Crystal; Space group; Case; Method; Remark; Result; observed
Ni3PtO6; R3; neutral Pt(Ni) defect (site 2 of 3), 40 atoms per supercell; r2SCAN50; -; "calculated widest gap near the Fermi level 3.458 eV; calculated gap between filled and empty levels 3.458 eV; net spin moment of the cell 4 μB; largest spin moment on one atom 1.821 μB"; -
Pb2InI5; Fmmm; Tl(In) defect, 1 of 4 replaced; MN15; -; "calculated widest gap near the Fermi level 3.987 eV; calculated gap between filled and empty levels 3.987 eV"; -
t-lanthanum orthovanadate; -; -; HSE06 hybrid DFT; -; "calculated widest gap near the Fermi level 4.547 eV; calculated gap between filled and empty levels 4.547 eV"; LaVO4 (monoclinic monazite, P21/c): band gap 3.5 eV (powder)
RbPO2H2; Pnma; Cs substituting for Rb, 25% Cs; DFT (PBEsol); -; "calculated widest gap near the Fermi level 5.018 eV; calculated gap between filled and empty levels 5.018 eV"; -
primitive-mixed CuAu copper zinc tin sulfide; -; -; HSE06 hybrid DFT; -; "calculated widest gap near the Fermi level 1.025 eV; calculated gap between filled and empty levels 1.025 eV"; -
Mg2C3; Pnnm; Cd substituting for Mg, 1 in 16; DD-r2SCANH; -; "calculated widest gap near the Fermi level 2.945 eV; calculated gap between filled and empty levels 2.945 eV"; -
PdBa2Se; R-3m; neutral V(Ba) defect, 28 atoms per supercell; AM05; doubtful: the moment doesn't fit the electron count, so bands are partly filled on this k-mesh; "calculated widest gap near the Fermi level 0.829 eV; calculated gap between filled and empty levels 0.000 eV"; -
gold(III) oxide chloride; R-3; -; HSE06 hybrid DFT; -; "calculated widest gap near the Fermi level 2.351 eV; calculated gap between filled and empty levels 2.351 eV"; -